Calculated properties

CmPt2 (No. 227), at p = 3 GPa
functional: WC
net moment: 2.31 μB/atom

Mn3PdSn4Y2 (No. 115), using the Y2PdMn3Ga4 cell parameters
functional: hybrid DFT (HSE06)
net moment: 1.24 μB/atom

CCrFe2Sn (No. 123), +2% (001) biaxial strain, out-of-plane dimension fixed
functional: DFT (r2SCAN)
net moment: 1.38 μB/atom

GdO4Y (No. 8), using the LuYO4 cell parameters
functional: DFT (r2SCAN)
net moment: 1.17 μB/atom

Ni2Si3V (No. 122)
functional: DFT-PBEsol
net moment: 0.13 μB/atom

AlB2-type B2Cr, under biaxial strain of -1.5% in the (0001) plane
functional: DFT-PBEsol
net moment: 0.25 μB/atom

CoGaRuV (No. 216)
functional: DFT (r2SCAN)
net moment: 0.25 μB/atom
experimental value: CoGaRuV (alloy, Pm-3m): saturation moment per atom = 0.21 μB (5 K, VSM magnetisation isotherm up to 40 kOe)

MnO (P63mc), on the lattice of CdO
functional: DFT (LDA)
net moment: 2.50 μB/atom

Gd4BiSbO4 (P4/mmm)
functional: DFT-PBEsol
net moment: 2.79 μB/atom

magnetite (Fe3O4), +2% [110] uniaxial strain, lateral dimensions fixed
functional: hybrid DFT (HSE06)
net moment: 0.57 μB/atom
experimental value: unstrained Fe3O4 (inverse spinel, Fd-3m): saturation moment per atom = 0.581 μB (extrapolated to 0 K from magnetization above 120 K)

Heusler Co2GeMn, under biaxial strain of -1% in the (111) plane
functional: DFT (LDA)
net moment: 1.25 μB/atom
experimental value: unstrained Co2GeMn (Fm-3m): saturation moment per atom = 1.267 μB (5 K, SQUID magnetometry)

NpSbTe (No. 129)
functional: MVS
net moment: 1.31 μB/atom

FeTi2Ga2 (P4/mbm)
functional: DFT (r2SCAN)
remark: doubtful
net moment: 0.24 μB/atom

CoPd2Pt2 (No. 139)
functional: DFT (r2SCAN)
net moment: 0.75 μB/atom

Fe5Mn2Pd (No. 99)
functional: rev-vdW-DF2
net moment: 1.83 μB/atom

MnSe4Ta2 (No. 12), magnetic ordering: UUD
functional: hybrid DFT (HSE06)
net moment: 0.24 μB/atom